Computed values

## HgNiCl4, sheet
PBE+U results
net magnetic moment: 0.33 μB per atom

## cubic SiGe7 (space group #215), +0.8% biaxial strain in the (111) plane
PET-OMAD-S (machine-learned potential) results
remark: without LO-TO splitting
highest zone-center phonon frequency: 368 cm⁻¹

## rhombohedral scandium indium nitride (Sc3InN4) (space group #166), at 15 GPa
GGA-PBEsol results
change in volume: -6.182 %

## tetragonal indium aluminum phosphide (InAlP2) (space group #115)
GGA-PBEsol results
bulk modulus: 76 GPa

## GeSi11 (space group Cm)
MACE-MPA-0 (machine-learned potential) results
volume: 20.8 Å³ per atom

## B2 ZrRu (space group Pm-3m)
GGA-PBE results
remark: doubtful
density: 9.113 g/cm³

## monoclinic GeHf2N4 (space group #6)
PBE0@PBE results
calculated smallest direct gap: 3.308 eV

## orthorhombic zinc oxide (ZnO) (space group #36)
GGA-PBEsol results
volume: 11.9 Å³ per atom
measured: ZnO (P63mc): volume 11.90 Å³/atom (293 K, diffraction)

## orthorhombic lead cadmium sulfide (Pb3CdS4) (space group #47), +1% biaxial strain in the (001) plane
revPBE results
energy relative to the unstrained cell: 1.395 meV/atom
mean in-plane stress, positive in tension: 0.913 GPa

## 1T-PtS2, -3.6% biaxial strain in the (0001) plane
rev-vdW-DF2 results
energy relative to the unstrained cell: 30.80 meV/atom
mean in-plane stress, positive in tension: -7.224 GPa

## orthorhombic TiSiO4 (space group #30), -3% biaxial strain in the (001) plane
DFT-LDA results
calculated smallest direct gap: 2.810 eV

## β′-MgAg
vdW-DF-C09 results
density of states within about 0.2 eV of the Fermi level: 0.277 states/eV per atom
mean Fermi velocity: 12.89 10⁵ m/s
shear modulus (Hill average): 37.17 GPa
Young's modulus (Hill average): 96.10 GPa
elastic constant C11: 98.78 GPa
Poisson's ratio (Hill average): 0.293
measured: C11 83.8 GPa (beta', single crystal, 300 K)

## hexagonal V-Ga compound V3Ga (space group #194)
GGA-PBE results
density of states within about 0.2 eV of the Fermi level: 1.426 states/eV per atom
spin polarisation near the Fermi level: -3.08 %
largest spin moment on one atom: 0.343 μB

## tetragonal lithium strontium tantalum telluride (Li2SrTa2Te7) (space group #139)
GGA-PBE results
density of states within about 0.4 eV of the Fermi level: 0.451 states/eV per atom

## cubic zirconium sulfide (ZrS2) (space group #227)
GW (G₀W₀@PBE) results
calculated band gap: 1.07 eV
measured: ZrS2 (P-3m1): band gap 1.82 eV

## Mo2Co (space group Fm-3m), at 3 GPa
DFT-LDA results
volume: 14.7 Å³ per atom

## trigonal cesium thallium iodide (CsTlI2) (space group #164)
GGA-PBE results
hole mass (harmonic mean over directions): 1.308 m_e
shear modulus (Hill average): 4.41 GPa
Young's modulus (Hill average): 11.60 GPa
elastic constant C11: 14.00 GPa
elastic constant C12: 8.48 GPa

## monoclinic Ag-Pd-Ni-Sn compound Ag4PdNiSn2 (space group #6), -2% biaxial strain in the (001) plane
GGA-PBEsol results
lattice constant a: 4.940 Å
lattice constant b: 4.492 Å
lattice constant c: 5.940 Å
density: 10.51 g/cm³
mean distance to the nearest neighbour: 2.763 Å
shortest distance from Sn to its first shell of neighbours: 2.727 Å

## aluminum arsenide (AlAs)
PET-OMAD-S (machine-learned potential) results
volume: 22.9 Å³ per atom
measured: volume 22.67 Å³/atom (diffraction)

## rhombohedral indium aluminum gallium selenide (InAl2GaSe6) (space group #146)
HSE06@PBE results
calculated smallest direct gap: 1.292 eV

## orthorhombic barium strontium titanium oxide (BaSrTi2O6) (space group #38), -0.75% uniaxial strain along [001]
DFT-LDA results
calculated smallest direct gap: 2.070 eV
measured: BaSrTi2O6 (alloy, Pm-3m): smallest direct gap 3.96 eV (film, optical transmittance)

## GeSSe, sheet
r²SCAN+rVV10 results
calculated smallest direct gap: 0.489 eV

## rhombohedral titanium chromium oxide (TiCr3O6) (space group #146), +3% shear strain between [1-100] and [0001]
DFT-LDA results
density of states within about 0.2 eV of the Fermi level: 0.414 states/eV per atom
spin polarisation near the Fermi level: -88.10 %
largest spin moment on one atom: 2.946 μB

## tetragonal indium gallium selenide (InGaSe2) (space group #123)
r²SCAN+D3(BJ) results
volume: 22.6 Å³ per atom